DFT (PBE) predicts that the L12 PdCu<sub>3</sub> (111) surface (8.6 Å film) has a surface energy of 1.33 J/m². rev-vdW-DF2 gives a slab cut parallel to the (110) plane of ScAg (about 10 Å thick, with Li for the outermost Sc) a work function of 3.56 eV. DFT (LDA) predicts that hexagonal ZnTe (space group P6<sub>3</sub>mc) has a calculated band gap of 1.18 eV. In experiments on ZnTe (P63mc), the band gap is 2.3 eV (nanostructure, micro-photoluminescence of single nanowires at room temperature). DFT (PBEsol) gives a neutral Al vacancy (next to 3 As and 1 Sb) in In4Al2As3Sb3 (space group P1) (24-atom cell, from the pure elements) (remark: doubtful) a defect formation energy of 2.60 eV. DFT (PBEsol) predicts that the KTiSe<sub>2</sub> (11-20) surface (space group R3m) (7.5 Å film) has an ionization potential of 2.33 eV. DFT (PBEsol) predicts that ScCu<sub>3</sub>In<sub>2</sub>O<sub>6</sub> (space group C2/m) has an energy of formation of -1.58 eV per atom. DFT (PBE) predicts that Ti substituting for Sc in thortveitite (Sc2Si2O7) (space group C2/m) (1 in 10) has a substitution energy of 2.37 eV. DFT (r2SCAN) predicts that a neutral nitrogen monovacancy in AlN (36-atom cell, Al-rich) has a defect formation energy of 3.50 eV.